Task: estimate the DFT-PBEsol result for GaBPSb (space group P3m1, trigonal) (at 1.5 GPa).
Answer: theoretical band gap 0.55 eV

Task: estimate the DFT-PBE result for ZB InP (-1.5% equibiaxial strain in (111)).
Answer: theoretical band gap 0.53 eV
Experiment gives unstrained InP (sphalerite, F-43m) a band gap of 1.35 eV (at Γ).

Task: estimate the DFT-HSE06 result for cubic CdSe (space group F-43m, cubic).
Answer: theoretical band gap 1.23 eV
As measured, it has a band gap of 1.7 eV (sphalerite, 300 K, direct).

Q: What does mBJ give for alpha-GeTe (space group R3m, rhombohedral) (-2.4% equibiaxial strain in (0001))?
A: The theoretical band gap is 0.40 eV.
When unstrained GeTe (R3m) is measured, the optical gap is 0.8 eV (crystalline, approximate absorption edge, probably Burstein-shifted above the true gap).

Q: What does mBJ give for halite (NaCl)?
A: The theoretical band gap is 8.27 eV.
Measurements on NaCl (Fm-3m) find a band gap of 8.97 eV.

Task: estimate the DFT-PBEsol result for B2 VRu (+5.4% shear, axes [001] and [110]).
Answer: theoretical band gap 0.00 eV
In the lab, unstrained VRu (CsCl type, Pm-3m) shows a band gap of 0 eV (a metal, no gap).

Q: What does HSE06@PBE give for BaMg₂Bi₂ (space group P-3m1, trigonal)?
A: The theoretical band gap is 1.21 eV.

Q: What does WC give for AgCl (space group P63mc)?
A: The theoretical band gap is 1.06 eV.
Experimentally, AgCl (Fm-3m) has a band gap of 3.0 eV.